DFT results

Calculations on NiF3 (space group C2/c) with r2SCAN+U fit to orders, Monte Carlo yield a Curie temperature by the fit to orders of 206 K.
Calculations on Ag₂WTcO₆ (space group P2₁/c, No. 14) with r2SCAN+U yield a formation energy of -1.43 eV per atom.
With r2SCAN, we obtain for RbClO₄ (space group Pnna, No. 52) a density of 2.85 g/cm³, an energy above competing phases of 43 meV/atom and a cohesive energy of 2.95 eV/atom. In experiments on RbClO4 (Pnma), the density is 3.04 g/cm³ (298 K).
Calculations on LaW₂C₂ (space group I4/mmm, No. 139) with r2SCAN yield a density of 9.99 g/cm³, an energy above competing phases of 380 meV/atom, a cohesive energy of 6.85 eV/atom and a states at Fermi level of 0.51 per eV per atom.
Calculations on Pa₂Ru₂Sn (space group I4/mmm, No. 139) with r2SCAN yield a volume of 22.2 Å³ per atom.
Calculations on OsAu₂Be₃ (space group P4/mmm, No. 123) with r2SCAN yield a bulk modulus of 181 GPa.
With r2SCAN+U fit to orders, Monte Carlo, we obtain for infinite-layer SrFeO₂ (space group P4/mmm, No. 123) a Néel temperature by the fit to orders of 347 K. Experimentally, it has a Néel temperature of 473 K (by neutron diffraction and Mössbauer spectroscopy, on a powder).
With r2SCAN, we obtain for Ce₂RuAl₃ (space group P6₃/mmc, No. 194) a density of 6.43 g/cm³, an energy above competing phases of 23 meV/atom, a cohesive energy of 4.74 eV/atom and a states at Fermi level of 0.81 per eV per atom.
Calculations on SbI₃Br₂Cl₆ (space group P-1, No. 2) with r2SCAN+D4 yield a density of 3.57 g/cm³ and an energy above competing phases of -5 meV/atom.
Calculations on Mg3Hf2Nb2S8 (space group Cm) with r2SCAN yield a bulk modulus of 103 GPa.
With PBE, we obtain for La₃Cu₂AuBi₄ (space group I-42d, No. 122) a magnetic moment of 0.00 μB per atom.
With r2SCAN+rVV10, we obtain for Ni₅Zr₃Te₆ (space group P31m, No. 157) a density of 6.88 g/cm³, an energy above competing phases of 66 meV/atom, a cohesive energy of 4.72 eV/atom and a states at Fermi level of 0.08 per eV per atom.
With PBE, we obtain for AgPdF₆ (space group P-1, No. 2) a formation energy of -1.23 eV per atom.
With r2SCAN, we obtain for BaMnSb₂ (space group I4/mmm, No. 139) a lead of parallel spins over the best other order of -308.3 meV per magnetic atom.
With r2SCAN+rVV10, we obtain for PdGeS (space group P213) a density of 6.84 g/cm³, an energy above competing phases of 23 meV/atom and a cohesive energy of 4.35 eV/atom.
Calculations on ZrSeS (space group P3m1, No. 156) with r2SCAN+rVV10 yield a bulk modulus of 36 GPa, a shear modulus of 24 GPa and a Young's modulus of 60 GPa.
Calculations on Ni12Si7 (space group R-3m) with PBE yield a density of 6.35 g/cm³, an energy above competing phases of 247 meV/atom, a cohesive energy of 4.97 eV/atom and a states at Fermi level of 0.32 per eV per atom.
With r2SCAN+U, we obtain for NaCo2O4 (space group Pmma) a volume of 10.7 Å³ per atom.
With PBE, we obtain for Cs₃VS₄ (space group I-43m, No. 217) a formation energy of -1.17 eV per atom.
With PBE, we obtain for LiB6C (space group Amm2) a density of 2.33 g/cm³ and a cohesive energy of 6.12 eV/atom.
Calculations on elpasolite Rb2KGaF6 (space group Fm-3m) with r2SCAN yield a density of 3.85 g/cm³, an energy above competing phases of -22 meV/atom and a cohesive energy of 4.11 eV/atom.
With HSE06, we obtain for orthorhombic LaTaO₄ a computed band gap of 4.94 eV.
With r2SCAN, we obtain for Rb₂SF₆ (space group C2/m, No. 12) a computed band gap of 4.80 eV.
With r2SCAN, we obtain for AlV2S4 (space group I41md) an energy above competing phases of 1 meV/atom.